rMS-RPBEl predicts that Pd2B [P63/mmc] has a cell volume per atom of 12.3 Å³/atom. As measured, Pd2B (Pnnm) has a volume of 12.47 Å³/atom (diffraction).